Simulation summary

GGA-PBEsol run on S4Sc2Zn thiospinel finished: computed min. direct gap = 0.39 eV; vs experiment: band gap 2.1 eV (powder, 300 K, optical)
optB86b-vdW run on Tb4GaSbS9 (Aea2) (remark: 4f levels left out) finished: computed min. direct gap = 2.21 eV; vs experiment: band gap 2.44 eV (orthorhombic)
evGW0 run on alpha-Li2O, on the r2SCAN structure finished: computed min. direct gap = 9.10 eV
HSEsol run on rock-salt CaO (Fm-3m) finished: computed min. direct gap = 5.62 eV; vs experiment: smallest direct gap 7.08 eV (assigned to Γ though others put the least direct gap at X, at an unstated temperature)
r2SCAN0 run on ferroelectric P2S6Sn2, on the r2SCAN structure (remark: it relaxed far from the starting structure) finished: computed min. direct gap = 3.76 eV
r2SCAN0 run on Li2PbGeS4 (I-42m), on the r2SCAN structure finished: computed min. direct gap = 4.00 eV
r2SCAN0 run on TbPO4 (I41/amd) (remark: 4f levels left out) finished: computed min. direct gap = 9.28 eV
r2SCAN0 run on zircon-type LuO4P finished: computed min. direct gap = 9.38 eV; vs experiment: optical gap 8.6 eV (host exciton creation energy)
HSEsol run on dolomite C2CaMgO6 (R-3) finished: computed min. direct gap = 7.71 eV
HISS run on olivine-type Cd2GeO4 (Pnma), on the r2SCAN structure finished: computed min. direct gap = 3.76 eV
HSE run on double perovskite BiCl6Cs2Na, on the r2SCAN+rVV10 structure finished: computed min. direct gap = 4.87 eV
r2SCAN+rVV10 run on chalcopyrite-type Sb2SnZn finished: computed min. direct gap = 0.25 eV; vs experiment: band gap 0.4 eV
HSEsol run on GdFeO3-type BaS3Zr finished: computed min. direct gap = 1.70 eV; vs experiment: band gap 1.81 eV (distorted perovskite, ceramic, 300 K, photoluminescence)
r2SCAN+rVV10 run on 3R-CuLaO2 finished: computed min. direct gap = 2.69 eV
GGA-PBE run on tetragonal Br2Zn (I41/acd) (remark: it relaxed far from the starting structure) finished: computed min. direct gap = 3.49 eV
G0W0 from r2SCAN, plus r2SCAN's shift by spin-orbit coupling run on CdI2-type GeI2 (P-3m1), on the r2SCAN+rVV10 structure finished: computed min. direct gap = 2.74 eV; vs experiment: band gap 2.59 eV (optical measurement)
mTASK run on Na2Te (Fm-3m), on the r2SCAN+rVV10 structure finished: computed min. direct gap = 5.52 eV
B3LYP run on wurtzite-stannite CdCu2GeS4 (Pmn21), on the r2SCAN structure finished: computed min. direct gap = 1.93 eV; vs experiment: band gap 2.05 eV (orthorhombic)
DFT-LDA run on tetragonal CsAuI3 perovskite (I4/mmm) finished: computed min. direct gap = 0.23 eV; vs experiment: optical gap 1.31 eV (distorted perovskite, optical reflectivity)
rev-vdW-DF2 run on half-Heusler CoHfSb (F-43m) finished: computed min. direct gap = 1.88 eV
HSE06+D3 run on zircon ErO4V (remark: 4f levels left out) finished: computed min. direct gap = 4.60 eV
G0W0 from PBE run on orthorhombic CdSb (Pbca), on the r2SCAN+rVV10 structure finished: computed min. direct gap = 0.55 eV
G0W0 from PBE run on orthorhombic Ba3ClO10P3 (Pca21), on the r2SCAN structure finished: computed min. direct gap = 8.15 eV
GGA-PBEsol run on AgSbO3 (Fd-3m) finished: computed min. direct gap = 0.19 eV; vs experiment: optical gap 2.3 eV (at room temperature, by spectroscopic ellipsometry, on a polished pressed pellet)